First-principles data

Crystal & Space group & Functional & Average volume per atom [Å^3/atom] & experiment \\
\hline
ferric oxide & C2/m, #12 & r2SCAN+U & 10.9 & Fe2O3 (R-3c): volume 10.06 Å³/atom (diffraction) \\
Mo4CdPbB4 & I-42m, #121 & DFT (r2SCAN) & 13.4 & - \\
Sr4Bi2O & P21/c & DFT (r2SCAN) & 33.8 & - \\
Sn5GeO12 & Pmmm, #47 & r2SCAN+rVV10 & 11.6 & - \\
Cu2Ni2TeO6 & C2/m, #12 & r2SCAN+U & 12.6 & - \\
MnSnTe2 & R-3m, #166 & r2SCAN+rVV10 & 28.1 & - \\
ScTa3N6 & Ia-3, #206 & DFT (r2SCAN) & 11.7 & - \\
HfNi3Cu2 & R3m, #160 & DFT (r2SCAN) & 12.3 & - \\
TiVO4(OH) & P-1, #2 & r2SCAN+U+rVV10 & 9.3 & - \\
tin(IV) sulfate & P2_1/c, #14 & hybrid DFT (HSE06) & 13.7 & - \\
NiRh3 & Cmcm, #63 & DFT (r2SCAN) & 13.2 & - \\
ScZr3C3N & R3m, #160 & DFT (r2SCAN) & 12.7 & - \\
V2Ge2C & P6_3/mmc, #194 & DFT (r2SCAN) & 13.1 & - \\
YAgAsBr & P-3m1 & r2SCAN+rVV10 & 25.4 & - \\
LuI2 & P-3m1, #164 & r2SCAN+D4 & 34.6 & - \\
Os2Ga5Si & Pnnm, #58 & DFT (r2SCAN) & 17.6 & - \\
manganese chromate & Cmcm, #63 & r2SCAN+U & 12.7 & volume 12.84 Å³/atom (298 K, diffraction) \\
Be3N2 & Ia-3 & hybrid DFT (HSE06) & 6.6 & volume 6.75 Å³/atom (diffraction) \\
Na12Nb4O15(O2) & P1, #1 & hybrid DFT (HSE06) & 12.2 & - \\
Pt2SnO6 & P-31m, #162 & r2SCAN+rVV10 & 12.0 & - \\
InHf3S6 & C2/m & r2SCAN+rVV10 & 24.9 & - \\
Cu3VO4 & R3c & r2SCAN+U & 12.5 & - \\
BaLa2O2N & P-3m1, #164 & r2SCAN+rVV10 & 18.5 & - \\
Li3InN2 & Ibam, #72 & DFT (r2SCAN) & 11.3 & - \\
B2CS & Pmc2_1, #26 & DFT (r2SCAN) & 8.8 & - \\
Na2CuSbTe3 & P2_13, #198 & r2SCAN+rVV10 & 30.0 & - \\
LaAgPoO & P4/nmm, #129 & DFT (r2SCAN) & 23.5 & - \\
CdAl2SeS3 & Pnma, #62 & HSE06+D3 & 22.8 & - \\
PrMnB4 & I4/mmm, #139 & DFT (r2SCAN) & 11.2 & - \\
RuW2Se4 & P-1 & r2SCAN+rVV10 & 21.2 & - \\
Cr2VO5 & Cmcm, #63 & DFT (r2SCAN) & 10.8 & - \\
Ga2Al4O9 & P3c1, #158 & hybrid DFT (HSE06) & 8.8 & - \\